DFT results

Crystal; Space group; Case; Method; Remark; Result; expt.
WAsI; P-6m2, No. 187; under 3 GPa; r2SCAN; -; N(E) within ~0.2 eV of E_F 0.705 states/eV per atom; -
Mn2Te3; R-3c, No. 167; -0.8% (0001) biaxial strain; LDA; -; total magnetic moment per atom 0.00 μ_B/atom; -
RuPbO4; Cmmm, No. 65; -; LDA; -; "N(E) within ~0.4 eV of E_F 0.614 states/eV per atom; largest on-site spin moment 0.864 μ_B"; -
TiSnPb2O6; P21/c, No. 14; (001) in-plane biaxial strain of +3%, no out-of-plane cell relaxation; LDA; -; average electron effective mass 0.39 m₀; -
SnSiO4; R-3m; -; LAK; -; average electron effective mass 0.55 m₀; -
La3Mg; Pm-3m, No. 221; -; PBEsol; -; N(E) within ~0.2 eV of E_F 1.259 states/eV per atom; -
AuMn; R-3m, No. 166; -; PET-OMat-S (machine-learned potential); not the ground state; volume per atom 16.8 Å^3/atom; -
In5P3As2; Cm, No. 8; -; PET-OMat-S (machine-learned potential); -; volume per atom 27.7 Å^3/atom; -
Ti3HfO8; Pmmm, No. 47; uniaxial strain ε = -0.8% along [010]; GFN1-xTB (tight binding); -; volume per atom 9.7 Å^3/atom; -
AgCuCd; Imma; -1.5% uniaxial strain along [001]; PBEsol; -; volume per atom 16.4 Å^3/atom; -
MgGeN2; R3m; -; MACE-MPA-0+D3(BJ) (machine-learned potential); -; "elastic stiffness constant C44 47.65 GPa; VRH Poisson's ratio 0.286; polycrystalline longitudinal elastic wave velocity v_l 7.145 km/s; polycrystalline transverse sound velocity 3.909 km/s; Debye characteristic temperature from elastic data 564.0 K"; -
Al3NiPt; P3m1, No. 156; -; PBE; -; volume per atom 15.1 Å^3/atom; -
InTe; -; freestanding sheet; LAK; -; E_vac − E_CBM 3.71 eV; -
antiperovskite PbCa3O; -; uniaxial strain ε = +1% along [110]; PBEsol; -; lowest zone-center optical phonon frequency (negative if imaginary) 99.71 1/cm; -
CdHgZnS3; P3m1; -; PBEsol; without LO-TO splitting; maximum zone-center phonon frequency (no LO-TO splitting) 323 1/cm; -
Ni3RuSi8; Cmmm, No. 65; -; PBE; -; N(E) within ~0.4 eV of E_F 0.233 states/eV per atom; -
AlIn3PAs3; R3m, No. 160; +1.5% (0001) biaxial strain; LDA; -; "unit-cell edge length a 4.225 angstrom; c 40.42 angstrom; ρ 5.000 g/cc; average nearest-neighbor distance 2.528 angstrom; smallest first-neighbour distance of phosphorus 2.526 angstrom; longest P–X distance (X = first-shell neighbor) 2.563 angstrom"; -
Al2Ga2InAs5; Cm, No. 8; uniaxial strain ε = +2% along [010]; LDA; -; calculated energy band gap 0.31 eV; -
Pb2SnSe2Te; P-3m1, No. 164; -; SevenNet-l3i5 (machine-learned potential); -; lowest zone-center optical phonon frequency (negative if imaginary) 27.15 1/cm; -
TiBaSb2; I4/mmm, No. 139; -; PBE; -; calculated energy band gap 0.00 eV; -
CoRh; R-3m, No. 166; uniaxial strain ε = +2% along [1-100]; PBE; -; calculated energy band gap 0.00 eV; -
anti-NiAs-type NbN; -; P63/mmc symmetry prior to optimization; PET-MAD-S 1.6 (machine-learned potential); -; bulk elastic modulus 238 GPa; NbN (hexagonal epsilon-NbN, P63/mmc): bulk modulus = 373.3 GPa (ceramic, 300 K, ultrasonic interferometry)
Co3Pd3Ni2; Pmm2; -; PBEsol; -; "unit-cell edge length a 2.608 angstrom; b lattice parameter 3.560 angstrom; c 10.43 angstrom; ρ 10.52 g/cc; average nearest-neighbor distance 2.518 angstrom"; -
MnP-type RhGe; -; -; PBEsol; -; volume per atom 14.8 Å^3/atom; volume = 15.01 Å³/atom (diffraction)